Simulation summary

Calculations on VIrSi2 [Pmc2_1, No. 26] (using the TiIrSi2 cell parameters) with LDA+SOC yield a near-Fermi-level density of states (DOS, window half-width ≈ 0.2 eV) of 0.628 states/eV per atom.

With DFT (r2SCAN), we obtain for Hf2CoNi2Si4 [Imm2] (at 3 GPa) a near-Fermi-level density of states (DOS, window half-width ≈ 0.2 eV) of 0.607 states/eV per atom.

With LAK, we obtain for CoNiCuAl [P4mm, No. 99] a near-Fermi-level density of states (DOS, window half-width ≈ 0.2 eV) of 0.639 states/eV per atom, a spin polarization near the Fermi level of -48.99 % and a largest on-site spin moment of 1.961 μB.

With WC, we obtain for Co3Fe2Ni5 [P4/mmm, No. 123] a near-Fermi-level density of states (DOS, window half-width ≈ 0.2 eV) of 1.363 states/eV per atom, a spin polarization near the Fermi level of -78.87 % and a largest on-site spin moment of 2.806 μB.

With DFT (PBE), we obtain for 3R-CaSi2 [R-3m] (+2.4% biaxial strain in the (0001) plane) a near-Fermi-level density of states (DOS, window half-width ≈ 0.2 eV) of 0.239 states/eV per atom, an average Fermi velocity of 4.160 10⁵ m/s, a strain energy E_s of 11.91 meV atom⁻¹ and a mean biaxial stress (tension positive) of 3.383 GPa.

With WC, we obtain for NbNi4Sn [F-43m, No. 216] (remark: doubtful: the smearing may have much effect on the result) a near-Fermi-level density of states (DOS, window half-width ≈ 0.2 eV) of 1.040 states/eV per atom and a largest on-site spin moment of 0.000 μB.

Calculations on elemental lithium (Li) [Fm-3m, No. 225] with DFT (PBEsol) yield a near-Fermi-level density of states (DOS, window half-width ≈ 0.2 eV) of 0.497 states/eV per atom, an average Fermi velocity of 7.951 10⁵ m/s, a directionally averaged bare plasma frequency of 6.648 eV, an orientationally averaged ρλ figure of merit of 9.369 10⁻¹⁶ Ω m² and an E − E_bcc of -6.25 meV atom⁻¹. In experiments on Li (Im-3m), the plasma energy is 6.4 eV (Drude fit to optical data).

With DFT (LDA), we obtain for CdSiBi2 [P3m1, No. 156] a near-Fermi-level density of states (DOS, window half-width ≈ 0.2 eV) of 0.463 states/eV per atom and an average Fermi velocity of 4.314 10⁵ m/s.

With DFT (LDA), we obtain for TiTaW2Mo4 [P4/mmm, No. 123] (+1.5% biaxial strain parallel to (001)) a near-Fermi-level density of states (DOS, window half-width ≈ 0.2 eV) of 0.568 states/eV per atom, a strain energy E_s of 10.68 meV atom⁻¹ and a mean biaxial stress (tension positive) of 7.612 GPa.

Calculations on ZrTi4N5 [C2/m, No. 12] (ε_[010] = -3%, uniaxial) with DFT (PBEsol) yield a near-Fermi-level density of states (DOS, window half-width ≈ 0.2 eV) of 0.389 states/eV per atom, a strain energy E_s of 12.61 meV atom⁻¹ and a uniaxial stress (tension positive) of -13.83 GPa.

With r²SCAN+rVV10, we obtain for ZrTi2N3 [Immm, No. 71] (+1% biaxial strain parallel to (001), zero out-of-plane strain) a near-Fermi-level density of states (DOS, window half-width ≈ 0.2 eV) of 0.423 states/eV per atom.

Calculations on Hf2CoPt3Si4 [P-4m2] (+3% biaxial strain in the (001) plane) with DFT (PBE) yield a near-Fermi-level density of states (DOS, window half-width ≈ 0.2 eV) of 0.548 states/eV per atom, a spin polarization near the Fermi level of -4.69 %, a largest on-site spin moment of 0.899 μB, a strain energy E_s of 11.81 meV atom⁻¹ and a mean biaxial stress (tension positive) of 4.157 GPa.

Calculations on dhcp Pd [P63/mmc] (+3% biaxial strain in the (0001) plane) with DFT (r2SCAN) yield a near-Fermi-level density of states (DOS, window half-width ≈ 0.2 eV) of 2.225 states/eV per atom.

With DFT (r2SCAN), we obtain for Au3CdPb [P3m1, No. 156] (ε_[11-20] = -1.5%, uniaxial) a near-Fermi-level density of states (DOS, window half-width ≈ 0.2 eV) of 0.276 states/eV per atom.

With DFT (PBEsol), we obtain for TaNbCo6 [P4/mmm, No. 123] (remark: doubtful) a near-Fermi-level density of states (DOS, window half-width ≈ 0.2 eV) of 0.987 states/eV per atom.

With DFT (LDA), we obtain for rutile tungsten(IV) oxide a near-Fermi-level density of states (DOS, window half-width ≈ 0.2 eV) of 0.309 states/eV per atom.

With DFT (PBEsol), we obtain for a sheet of TiSnSe4 a near-Fermi-level density of states (DOS, window half-width ≈ 0.2 eV) of 0.221 states/eV per atom.

With DFT (r2SCAN), we obtain for TaW [Cmmm, No. 65] (ε_[010] = -1.5%, uniaxial) a near-Fermi-level density of states (DOS, window half-width ≈ 0.2 eV) of 0.768 states/eV per atom, an average Fermi velocity of 6.272 10⁵ m/s, a strain energy E_s of 1.936 meV atom⁻¹ and a uniaxial stress (tension positive) of -2.580 GPa.

Calculations on SrZn2N2 [P2/m, No. 10] (ε_[100] = -1.6%, uniaxial) with DFT (r2SCAN) yield a near-Fermi-level density of states (DOS, window half-width ≈ 0.2 eV) of 0.168 states/eV per atom, a strain energy E_s of 1.256 meV atom⁻¹ and a uniaxial stress (tension positive) of -1.617 GPa.

Calculations on TaCoIr [Imma, No. 74] with DFT (PBEsol) yield a near-Fermi-level density of states (DOS, window half-width ≈ 0.2 eV) of 1.263 states/eV per atom, a spin polarization near the Fermi level of -18.26 % and a largest on-site spin moment of 0.641 μB.

Calculations on CsCl-type ruthenium monosilicide (ε_[001] = -1.5%, uniaxial) with DFT (PBEsol) (remark: doubtful) yield a near-Fermi-level density of states (DOS, window half-width ≈ 0.2 eV) of 0.123 states/eV per atom.

With PBEsol+D3(BJ), we obtain for InAlAs2 [P-3m1, No. 164] a near-Fermi-level density of states (DOS, window half-width ≈ 0.2 eV) of 0.382 states/eV per atom and an average Fermi velocity of 6.547 10⁵ m/s.

With rev-vdW-DF2, we obtain for ZrSeTe [P6_3mc, No. 186] (remark: doubtful) a near-Fermi-level density of states (DOS, window half-width ≈ 0.2 eV) of 0.195 states/eV per atom.

Calculations on Zr2CN [P4/mmm, No. 123] with DFT (LDA) yield a near-Fermi-level density of states (DOS, window half-width ≈ 0.2 eV) of 0.247 states/eV per atom and an average Fermi velocity of 8.022 10⁵ m/s.